ordered ZnSe₀.₇₅Te₀.₂₅ (I4̄2m, no. 121)
functional: r2SCAN-L
volume: 24.3 Å³ per atom

MoSi₂O₆ (C2/c, no. 15)
functional: DFT-HSE06
volume: 11.3 Å³ per atom

AlGaS3 (Cc)
functional: DFT-r2SCAN
volume: 24.1 Å³ per atom

Cs2Li2CdHgSe4 (C222)
functional: DFT-r2SCAN
volume: 28.9 Å³ per atom

Fe₂RuB₃ (R32, no. 155)
functional: DFT-PBEsol
volume: 8.7 Å³ per atom

Ge2SnClF7 (Cm)
functional: vdW-DF-cx
volume: 17.0 Å³ per atom

perovskite gadolinium scandate
functional: DFT-HSE06
volume: 12.5 Å³ per atom
expt.: volume = 12.47 Å³/atom (diffraction)

zinc oxide (Pnma, no. 62)
functional: Tersoff (force field)
volume: 12.3 Å³ per atom
expt.: ZnO (P63mc): volume = 11.90 Å³/atom (293 K, diffraction)

NbVB₂ (I4₁md, no. 109)
functional: DFT-PBEsol
volume: 10.1 Å³ per atom

Sr₄Mg₅La (P4/mmm, no. 123)
functional: PET-MAD-S 1.6 (machine-learned potential)
volume: 35.9 Å³ per atom

HfTaRu2 (Fm-3m)
functional: SevenNet-l3i5 (machine-learned potential)
volume: 16.6 Å³ per atom

AgCu2 (I4/mmm)
functional: SevenNet-l3i5 (machine-learned potential)
volume: 14.0 Å³ per atom

Y2NiPdAs2 (Pmc21)
functional: SevenNet-l3i5 (machine-learned potential)
volume: 19.5 Å³ per atom

WPt₂ (Cmcm, no. 63)
functional: PET-OMat-S (machine-learned potential)
volume: 15.5 Å³ per atom

Fe₃CoNi₃ (R3m, no. 160)
functional: MACE-MPA-0 (machine-learned potential)
volume: 11.4 Å³ per atom

YSc₃Ni₄ (R3̄m, no. 166)
functional: PET-OMat-S (machine-learned potential)
volume: 16.8 Å³ per atom

anticotunnite lithium oxide
functional: DFT-HSE06
volume: 7.5 Å³ per atom
expt.: Li2O (Fm-3m): volume = 8.23 Å³/atom (diffraction)

BaReF₆ (R3̄m, no. 166)
functional: DFT-r2SCAN
volume: 14.9 Å³ per atom

calcite-type lutetium borate
functional: PET-OMat-S (machine-learned potential)
volume: 11.3 Å³ per atom
expt.: volume = 11.31 Å³/atom (diffraction)

Mo₃Ga₂B₂ (Immm, no. 71)
functional: DFT-PBEsol
volume: 12.3 Å³ per atom

In₂AlAs₂Sb (Cm, no. 8)
functional: PET-OMAD-S (machine-learned potential)
volume: 28.2 Å³ per atom

ZrTiTaGe₂ (Cmmm, no. 65)
functional: DFT-r2SCAN
volume: 17.3 Å³ per atom

CoMn2S4 (C2/m)
functional: DFT-r2SCAN
remark: not the ground state; doubtful: the cell isn't fully relaxed
volume: 16.4 Å³ per atom

InGaAlP₃ (Cmc2₁, no. 36)
functional: DFT-PBEsol
volume: 21.8 Å³ per atom